Calculated properties

At the HSE06 level, Co3CeNa2F12 (space group R-3m) shows a calculated least direct gap of 2.56 eV. At the HSE06 level, YHO (space group R-3m) shows a calculated least direct gap of 4.94 eV and a calculated band gap with spin-orbit coupling of 4.07 eV. In experiments on YHO (fcc), the optical gap is 3.6 eV (film, direct allowed transitions, approximate value). At the HSE06 level, InYTe2 (space group Pmmn) shows a calculated least direct gap of 0.84 eV, a calculated band gap with spin-orbit coupling of 0.27 eV and a calculated least direct gap with spin-orbit coupling of 0.78 eV. According to HSE06, LaPS4 (space group P2_1/m) has a calculated least direct gap of 3.13 eV and a calculated band gap with spin-orbit coupling of 3.09 eV. At the HSE06 level, Ba2In2O5 (space group Pmm2) shows a calculated least direct gap of 2.86 eV and a calculated band gap with spin-orbit coupling of 1.66 eV. In experiments on Ba2In2O5 (Ima2), the optical gap is 2.94 eV (at an unstated temperature, by diffuse reflectance spectroscopy, on a polycrystal). At the HSE06 level, IrAgTl2Cl6 (space group Fm-3m) shows a calculated least direct gap of 2.19 eV, a calculated band gap with spin-orbit coupling of 1.99 eV and a calculated least direct gap with spin-orbit coupling of 1.99 eV. According to GW (G0W0 from r²SCAN), ZnCdTe2 (space group P-4m2) has a calculated least direct gap of 2.06 eV, a quasiparticle weight at valence top of 0.78, a quasiparticle weight at conduction bottom of 0.80, a calculated band gap with spin-orbit coupling of 1.80 eV and a calculated least direct gap with spin-orbit coupling of 1.80 eV. At the HSE06 level, orthorhombic AlAgO2 shows a calculated least direct gap of 2.64 eV and a calculated band gap with spin-orbit coupling of 2.34 eV. As measured, it has a band gap of 2.95 eV (powder).